Computed values

compound & space group & observed & theory & remark & ΔH$_{f}$ [eV/atom] \\
\hline
cubic thorium monosulfide (ThS) & Fm-3m, cubic & formation enthalpy = -94.5 kcal/mol (single crystal, 298 K) & revPBE & - & -1.8 \\
NaH & Fm-3m & formation enthalpy = -13.6 kcal/mol (298 K) & PBE & - & -0.2 \\
orthorhombic strontium hydroxide (Sr(OH)$_{2}$) & Pnma, orthorhombic & formation enthalpy = -959.4 kJ/mol (298 K) & PBE0 & - & -1.9 \\
cubic praseodymium hexaboride (PrB$_{6}$) & Pm-3m, cubic & - & AM05 & - & -0.5 \\
EuCd2P2 & No. 164 & - & r2SCAN0 & - & -0.8 \\
D022 TaAl3 & I4/mmm & formation enthalpy = -95.3 kJ/mol (298 K, Knudsen effusion mass spectrometry) & r2SCANh & - & -0.4 \\
tetragonal Pd$_{2}$LaAs$_{2}$ & I4/mmm, tetragonal & - & HSE06+D3 & - & -1.2 \\
MnPS3 & C2/m & - & r2SCAN+D3 & D3 may have made this false & -0.7 \\
khatyrkite (copper dialuminide) & - & formation enthalpy = -40.2 kJ/mol (θ) & MS2 & - & -0.2 \\
alpha-lithium zinc phosphate & - & - & r2SCAN+D3 & - & -2.3 \\
C14 zirconium dialuminide & P6$_{3}$/mmc, hexagonal & formation enthalpy = -169 kJ/mol, or -0.584 eV per atom (give or take 0.023, at 298 K, by solution calorimetry) & r2SCAN0 & - & -0.7 \\
monoclinic lead metasilicate (PbSiO$_{3}$) & P2/c, monoclinic & formation enthalpy = -273.5 kcal/mol (alamosite) & SCAN & - & -2.3 \\